{"compound": "defect chalcopyrite zinc selenogallate", "system": "r2SCAN-optimized structure", "method": "PBE0", "calculated energy gap [eV]": 3.15, "observed": "band gap = 2.2 eV (defect chalcopyrite, 298 K, approximate)"}
{"compound": "wurtz-stannite AgCd2GaS4", "system": "r2SCAN-optimized structure", "method": "PBE0", "calculated energy gap [eV]": 2.88, "observed": "optical gap = 2.15 eV (orthorhombic, 300 K)"}
{"compound": "Hg7InS6Cl5", "space_group": "P-1", "system": "r2SCAN+rVV10 optimized structure", "method": "r2SCANh", "calculated energy gap [eV]": 2.47, "observed": "Hg7InS6Cl5 (triclinic): band gap = 2.54 eV"}
{"compound": "gamma-tritin tetranitride", "method": "r2SCAN0", "calculated energy gap [eV]": 2.89, "observed": "band gap = 1.55 eV (γ, spinel)"}
{"compound": "K2AgIn3Se6", "space_group": "C2/c", "system": "on the r2SCAN+rVV10 structure", "method": "HSE06 with spin-orbit coupling", "calculated energy gap [eV]": 1.99}
{"compound": "ZrSeS", "space_group": "P3m1", "method": "BEEF-vdW", "calculated energy gap [eV]": 0.73, "observed": "ZrSeS (P-3m1): band gap = 1.46 eV (single crystal, n-type, approximate)"}
{"compound": "rocksalt sodium fluoride", "method": "AM05", "calculated energy gap [eV]": 6.21, "observed": "band gap = 11.5 eV"}
{"compound": "β-Na2S2", "space_group": "P63/mmc", "method": "PBE0", "calculated energy gap [eV]": 3.08}
{"compound": "EuGe2-type strontium digermanide", "method": "BLYP", "calculated energy gap [eV]": 0.00}
{"compound": "PbCu2O2", "space_group": "C2/c", "system": "r2SCAN-optimized structure", "method": "HSE06 with spin-orbit coupling", "calculated energy gap [eV]": 1.47, "observed": "band gap = 1.7 eV (powder, optical measurement)"}
{"compound": "BaAg2SnS4", "space_group": "I222", "system": "r2SCAN-optimized structure", "method": "PBEsol with ACBN0's U's", "calculated energy gap [eV]": 1.16, "observed": "band gap = 1.88 eV (orthorhombic, single crystal)"}
{"compound": "triclinic thallium antimony disulfide", "method": "AM05", "calculated energy gap [eV]": 1.29, "observed": "band gap = 1.56 eV (300 K, indirect, reflectivity)"}